YSiGe in #119, 1 + 1 superlattice; HSE06; calculated energy gap 0.00 eV
Gd2SbO2 in #139; PBEsol; calculated energy gap 0.00 eV
Rb2CuAuC4 in P4/mmm, 2 + 2 superlattice; r2SCAN; median photon energy of the optical transitions 4.915 eV
Co4Ni4N in #139, 1 + 1 superlattice; HSE12s; maximum spin magnetic moment on a single atom 2.170 μ_B
VSiO2 in #166; r2SCAN; density of electronic states g(E) within roughly 0.4 eV on either side of the Fermi level 0.532 states/eV per atom
LaScPd2Ga2 in #164; rMS-RPBEl; density of electronic states g(E) within roughly 0.4 eV on either side of the Fermi level 0.692 states/eV per atom
TaNbFe4Pt2 in #123, 1 + 1 superlattice; PBEsol; ΔE_f -0.33 eV atom⁻¹
Pt4CuAuIn2 in #129, 2 + 2 superlattice; r2SCAN; volume per atom 16.2 Å³/atom
Rb2Pb2AsBi in #156; WC (remark: doubtful); calculated energy gap 0.18 eV
Pt2Cu3Au3 in #13, 2 + 2 superlattice; r2SCAN; density of electronic states g(E) within roughly 0.4 eV on either side of the Fermi level 0.375 states/eV per atom
orthorhombic NiGe; r2SCAN; unit-cell edge length a 5.321 Å; cell parameter along the b axis 3.436 Å; length of lattice vector c 5.810 Å; ρ 8.210 g/cm³; mean nearest-neighbour (NN) spacing 2.324 Å; average distance from Ni to its 10 nearest neighbors 2.560 Å [observed: a = 5.381, b = 3.428, c = 5.811 Å (on the paper's own axes)]
HfCr2 in #227; PET-OMat-S (machine-learned potential); G_VRH 64.27 GPa; isotropic Young's modulus in the Voigt–Reuss–Hill (VRH) scheme 172.8 GPa; stiffness matrix element C11 263.6 GPa; stiffness matrix element C12 145.6 GPa; stiffness matrix element C44 68.04 GPa; Poisson's ratio ν_H in the Hill approximation 0.344
CdCN2 in #166; AFQMC; cohesive energy E_c 4.518 eV atom⁻¹
Co2Al2Ga in #164; PBEsol; ΔE_f -0.39 eV atom⁻¹
orthorhombic SiS2 in #72; rev-vdW-DF2 (remark: doubtful: it relaxed to a cell whose proportions differ from the given one's by over 8%); compression modulus 17 GPa
Ta2CSeTe, 2D form, two layers, parallel, Te over C; r2SCAN+rVV10 (remark: doubtful); WF 5.13 eV
MgTiIrZn in #216; SG4; reflectivity R(λ = 589 nm) 57.55 %; index of refraction at 589 nm 3.361; k at 589 nm 3.557; index of refraction at 193 nm 1.101; k at 193 nm 2.051
HfNbSi in #46; PET-MAD-S 1.6 (machine-learned potential); Debye temperature from elastic constants 409.5 K
Ta2VRu in #123; PET-OMat-S (machine-learned potential); stiffness matrix element C44 88.16 GPa; frequency of the highest optical mode at Γ in the computed cell 286.9 cm^-1; Poisson's ratio ν_H in the Hill approximation 0.318; polycrystalline P-wave velocity 5.059 km/s; polycrystalline shear wave velocity 2.612 km/s; Debye temperature from elastic constants 346.8 K
ScTiAu2 in Pmm2, 3 + 3 superlattice; r2SCAN; density of electronic states g(E) within roughly 0.4 eV on either side of the Fermi level 0.734 states/eV per atom; spin polarization near the Fermi level 11.07 %; maximum spin magnetic moment on a single atom 1.043 μ_B
BaSrMg2Co2Ga4 in #123, 1 + 1 superlattice; MACE-MPA-0 (machine-learned potential); volume per atom 21.9 Å³/atom
Lu2H2ClI3 in #156; rVV10; volume per atom 24.0 Å³/atom
Hf4Au2AlIn in #129, 2 + 2 superlattice; SOGGA; calculated energy gap 0.00 eV
V6AlGa in #200, 1 + 1 superlattice; PBEsol+DMFT; largest local d moment surviving at long times in the paramagnet 0.461 μ_B; largest instantaneous d-shell magnetic moment 1.931 μ_B; m*/m_band 1.417